Computed values

When CrMnRh$_6$ (P4/mmm, no. 123) is calculated with DFT (PBEsol), the volume per atom is 13 Å³/atom.

When MoPt6Ni5 (Immm) is calculated with PET-OMat-S (machine-learned potential), the volume per atom is 14 Å³/atom.

We ran r2SCAN meta-GGA on AgSr$_4$ (Fdd2, no. 43) and found that its volume per atom is 50 Å³/atom.

We ran SevenNet-0 (machine-learned potential) on CdHgSe$_2$ (Cm, no. 8) and found that its volume per atom is 30 Å³/atom.

When Ag$_3$AuC$_4$N$_4$S$_4$ (P1, no. 1) is calculated with DFT (PBEsol), the volume per atom is 18 Å³/atom.

We ran WC on Ca2ZnNSb (P21/m) and found that its volume per atom is 21 Å³/atom.

We ran DFT (PBEsol) on BaGeP2 (I-42d) and found that its volume per atom is 25 Å³/atom.

When HfSe (I4$_1$md, no. 109) is calculated with DFT (PBEsol), the volume per atom is 19 Å³/atom.

When CuInSn$_2$ (P4/mmm, no. 123) is calculated with DFT (PBEsol), the volume per atom is 22 Å³/atom.

When Pt$_5$V$_3$ (Amm2, no. 38) is calculated with r2SCAN meta-GGA, the volume per atom is 14 Å³/atom.

We ran SevenNet-l3i5 (machine-learned potential) on C$_2$Cr$_2$MnReSc$_4$Si$_4$ (P1, no. 1) and found that its volume per atom is 15 Å³/atom.

When Al$_2$BaGe$_2$La (P$\bar{3}$m1, no. 164) is calculated with r2SCAN meta-GGA, the volume per atom is 26 Å³/atom.

When cubic CoO (Fm$\bar{3}$m, no. 225) is calculated with PET-OMat-S (machine-learned potential), the volume per atom is 10 Å³/atom. As measured, CoO (Fm-3m) has a volume of 9.71 Å³/atom (diffraction).

When InNiSc$_2$ (P4/mmm, no. 123) is calculated with DFT (PBEsol), the volume per atom is 18 Å³/atom.

We ran r²SCAN+D3(BJ)-ATM on Au$_5$Cu (Cmmm, no. 65) and found that its volume per atom is 16 Å³/atom.

When Ta3Nb4Mo (Im-3m) is calculated with HSE06 hybrid DFT, the volume per atom is 18 Å³/atom.

When N$_2$Zr$_3$ (Immm, no. 71) is calculated with PET-OMAD-S (machine-learned potential), the volume per atom is 14 Å³/atom.

When N$_8$U$_3$W (Pm$\bar{3}$m, no. 221) is calculated with r2SCAN meta-GGA, the volume per atom is 12 Å³/atom.

We ran r²SCAN+rVV10 on Al$_3$NiRh$_2$ (P4/mmm, no. 123) and found that its volume per atom is 13 Å³/atom.

We ran r2SCAN meta-GGA on Hg4 S1 Se1 Te6 Zn4 (P1) and found that its volume per atom is 30 Å³/atom.

When Cd$_3$MgSSeTe$_2$ (Cm, no. 8) is calculated with r2SCAN meta-GGA, the volume per atom is 30 Å³/atom.

When PdScSi (Pnma, no. 62) is calculated with SevenNet-l3i5 (machine-learned potential), the volume per atom is 17 Å³/atom.

When Cu$_3$Ni$_2$Ru$_2$ (R3m, no. 160) is calculated with DFT (PBEsol), the volume per atom is 12 Å³/atom.

We ran HSE06+D3(BJ) on Al$_2$Se$_3$ (Cmc2$_1$, no. 36) and found that its volume per atom is 22 Å³/atom. As measured, Al2Se3 (Cc) has a volume of 24.63 Å³/atom (diffraction).

When FeNb$_6$Ru (Pm$\bar{3}$, no. 200) is calculated with r2SCAN meta-GGA, the volume per atom is 17 Å³/atom.

We ran rVV10 on MgTe (R$\bar{3}$m, no. 166) and found that its volume per atom is 34 Å³/atom. In the lab, MgTe (P63mc) shows a volume of 33.00 Å³/atom (diffraction).

When SrCaSi (P4/nmm) is calculated with DFT (PBEsol), the volume per atom is 30 Å³/atom. As measured, SrCaSi (Pnma) has a volume of 30.63 Å³/atom (diffraction).

When CaI$_2$ (R$\bar{3}$m, no. 166) is calculated with HSE06+D3, the volume per atom is 43 Å³/atom.

We ran DFT (PBEsol) on LaRu$_3$Ta$_2$ (P4/mmm, no. 123) and found that its volume per atom is 17 Å³/atom.

When Bi3 K1 Zn4 (R-3m) is calculated with PET-OMat-S (machine-learned potential), the volume per atom is 30 Å³/atom.

When Al$_4$GaInP$_3$Sb$_3$ (Pm, no. 6) is calculated with TM (remark: doubtful: the cell isn't fully relaxed), the volume per atom is 25 Å³/atom.

When C$_4$NTi$_3$Zr$_2$ (Immm, no. 71) is calculated with PET-OMat-S (machine-learned potential), the volume per atom is 11 Å³/atom.